- orthorhombic intermetallic Ti$_4$CdAg in Pmmn, orthorhombic: r2SCAN meta-GGA lattice constant a 2.875 Å, lattice parameter b 12.83 Å, cell parameter along the c axis 5.726 Å, crystallographic density D$_x$ 6.472 g/cm^3, mean nearest-neighbour (NN) spacing 2.816 Å, average distance between Ag and its 12 nearest neighbours 2.973 Å
- monoclinic bismuth niobium oxide (BiNbO$_4$) in C2/c, monoclinic, W-on-Nb substitution, sublattice concentration 1/4: r2SCAN meta-GGA lattice constant a 7.152 Å, lattice parameter b 11.24 Å, cell parameter along the c axis 5.067 Å, mean dopant-site bond length (CN = 4) 1.889 Å, change in cell volume per atom 0.018 %
- NiB in Pnma: r2SCAN meta-GGA lattice constant a 5.456 Å, lattice parameter b 2.957 Å, cell parameter along the c axis 3.929 Å, crystallographic density D$_x$ 7.283 g/cm^3, mean nearest-neighbour (NN) spacing 1.946 Å, min. internuclear distance 1.777 Å [measured: NiB (CrB type, Cmcm): density 7.13 g/cm³]
- KAgF3 in Pnma: r2SCAN meta-GGA lattice constant a 6.158 Å, lattice parameter b 8.536 Å, cell parameter along the c axis 6.029 Å, crystallographic density D$_x$ 4.275 g/cm^3, mean nearest-neighbour (NN) spacing 2.246 Å, min. internuclear distance 2.114 Å [measured: a = 6.411, b = 8.26, c = 6.061 Å (orthorhombic distorted perovskite, 2 K, Pnma setting, powder neutron diffraction, on the paper's own axes)]
- trigonal cadmium mercury zinc selenide (CdHgZnSe$_3$) in P3m1, trigonal: r2SCAN meta-GGA lattice constant a 4.232 Å, cell parameter along the c axis 20.91 Å
- trigonal Zn$_2$SiO$_4$ in P$\bar{3}$m1, trigonal: r2SCAN meta-GGA lattice constant a 5.963 Å, cell parameter along the c axis 4.852 Å
- tetragonal intermetallic Ti$_2$MoNi$_9$ in P4/mmm, tetragonal: r2SCAN meta-GGA lattice constant a 3.577 Å, cell parameter along the c axis 10.79 Å
- orthorhombic intermetallic NbPt in Pmma, orthorhombic: r2SCAN meta-GGA lattice constant a 4.625 Å, lattice parameter b 2.789 Å, cell parameter along the c axis 5.029 Å, crystallographic density D$_x$ 14.74 g/cm^3, mean nearest-neighbour (NN) spacing 2.789 Å, average distance between Pt and its 12 nearest neighbours 2.840 Å
- monoclinic chromium titanium niobium nitride (CrTi$_2$NbN$_4$) in P2/m, monoclinic: r2SCAN meta-GGA lattice constant a 5.202 Å, lattice parameter b 3.013 Å, cell parameter along the c axis 5.251 Å
- L21 MnFe$_2$Si, Ti-on-Fe substitution, sublattice concentration 1/16: DFT (PBEsol) lattice constant a 5.554 Å, mean dopant-site bond length (CN = 8) 2.477 Å, change in cell volume per atom 1.883 %
- triclinic intermetallic Pt$_5$Cu$_4$ in P1, triclinic: r2SCAN meta-GGA lattice constant a 4.672 Å, lattice parameter b 4.672 Å, cell parameter along the c axis 5.991 Å
- Hf3Ti2Se8Te2 in Cm: r²SCAN+D3(BJ) lattice constant a 14.35 Å, lattice parameter b 3.705 Å, cell parameter along the c axis 14.28 Å, crystallographic density D$_x$ 6.641 g/cm^3, mean nearest-neighbour (NN) spacing 2.620 Å, β angle of the conventional unit cell 90.87 deg
- tetragonal intermetallic ScTi$_2$Ir$_9$ in P4/mmm, tetragonal: r2SCAN meta-GGA lattice constant a 3.873 Å, cell parameter along the c axis 11.62 Å
- tetragonal cesium sodium antimonide (CsNaSb) in I4/mmm, tetragonal: r2SCAN meta-GGA lattice constant a 5.526 Å, cell parameter along the c axis 16.58 Å, crystallographic density D$_x$ 3.643 g/cm^3, mean nearest-neighbour (NN) spacing 3.312 Å, min. internuclear distance 3.037 Å
- GeBi2Te4 in R-3m, Ca substituting for Bi, 1 in 8: r²SCAN+rVV10 lattice constant a 4.316 Å, cell parameter along the c axis 41.83 Å, mean dopant-site bond length (CN = 6) 3.146 Å, change in cell volume per atom -1.204 %
- orthorhombic GaAl$_5$PAs$_5$ in Pmm2, orthorhombic: r2SCAN meta-GGA lattice constant a 3.989 Å, lattice parameter b 3.991 Å, cell parameter along the c axis 16.92 Å
- Be2HgZnS4 in Cm: HSE06 hybrid DFT lattice constant a 12.52 Å, lattice parameter b 3.693 Å, cell parameter along the c axis 6.435 Å
- tetragonal AgGaS$_2$, Cu-on-Ag substitution, sublattice concentration 1/8: r2SCAN meta-GGA lattice constant a 5.684 Å, cell parameter along the c axis 10.46 Å, mean dopant-site bond length (CN = 4) 2.369 Å, change in cell volume per atom -1.744 %
- tetragonal intermetallic Zr$_2$AuAg in I4/mmm, tetragonal, Zn-on-Ag substitution, sublattice concentration 1/8: r2SCAN meta-GGA lattice constant a 4.281 Å, cell parameter along the c axis 8.460 Å, mean dopant-site bond length (CN = 12) 2.991 Å, change in cell volume per atom -0.368 %
- Ta5V2C7 in R-3m, P substituting for C (site 4 of 4), 4.76% P: r2SCAN meta-GGA lattice constant a 3.134 Å, cell parameter along the c axis 53.13 Å, mean dopant-site bond length (CN = 6) 2.416 Å, change in cell volume per atom 2.155 %
- rutile GeO$_2$: r2SCAN meta-GGA lattice constant a 4.414 Å, cell parameter along the c axis 2.878 Å [measured: a = 4.396 Å (298 K, X-ray powder diffraction)]
- inverse Heusler Mn$_2$FeAl in F$\bar{4}$3m, cubic: DFT (PBEsol) (remark: doubtful) lattice constant a 5.652 Å, crystallographic density D$_x$ 7.090 g/cm^3, mean nearest-neighbour (NN) spacing 2.447 Å, min. internuclear distance 2.447 Å
- hexagonal intermetallic Co$_2$AgAl in P$\bar{6}$m2, hexagonal: r2SCAN meta-GGA lattice constant a 2.708 Å, cell parameter along the c axis 8.404 Å, crystallographic density D$_x$ 7.864 g/cm^3, mean nearest-neighbour (NN) spacing 2.553 Å, min. internuclear distance 2.501 Å
- orthorhombic intermetallic Ru$_4$Zn$_{23}$In in Cmmm, orthorhombic: r2SCAN meta-GGA lattice constant a 10.56 Å, lattice parameter b 10.64 Å, cell parameter along the c axis 7.556 Å
- Ta2O5 in Pbam: r2SCAN meta-GGA lattice constant a 5.643 Å, lattice parameter b 12.02 Å, cell parameter along the c axis 3.569 Å
- Tl2CrFeF6 in I4/mmm: r2SCAN meta-GGA lattice constant a 5.839 Å, cell parameter along the c axis 8.827 Å
- trigonal Hf$_5$Se$_9$Te in P3m1, trigonal: r²SCAN+D3(BJ) lattice constant a 3.769 Å, cell parameter along the c axis 31.39 Å
- monoclinic Bi$_3$AsS$_3$ in P2$_1$/m, monoclinic, Sn-on-As substitution, sublattice concentration 1/4: r2SCAN meta-GGA lattice constant a 8.390 Å, lattice parameter b 4.144 Å, cell parameter along the c axis 11.67 Å, mean dopant-site bond length (CN = 6) 3.076 Å, change in cell volume per atom 1.331 %
- In2Al4As3Sb3 in P3m1: r2SCAN meta-GGA lattice constant a 4.286 Å, cell parameter along the c axis 21.05 Å
- tetragonal intermetallic ZrPdAg in P4/nmm, tetragonal, Sc-on-Zr substitution, sublattice concentration 1/8: r2SCAN meta-GGA lattice constant a 3.408 Å, cell parameter along the c axis 9.407 Å, mean dopant-site bond length (CN = 14) 3.121 Å, change in cell volume per atom -0.150 %
- 4Hb-TaS$_2$, Ni-on-Ta substitution (site 1 of 2), 25% Ni-doped: r²SCAN+rVV10 lattice constant a 3.333 Å, cell parameter along the c axis 23.25 Å, mean dopant-site bond length (CN = 6) 2.250 Å, change in cell volume per atom -3.422 %
- orthorhombic lanthanum palladium antimonide (LaPd$_2$Sb$_2$) in Cmme, orthorhombic, Ca-on-La substitution, sublattice concentration 1/6: r2SCAN meta-GGA lattice constant a 6.595 Å, lattice parameter b 6.606 Å, cell parameter along the c axis 10.53 Å, mean dopant-site bond length (CN = 18) 3.587 Å, change in cell volume per atom -0.165 %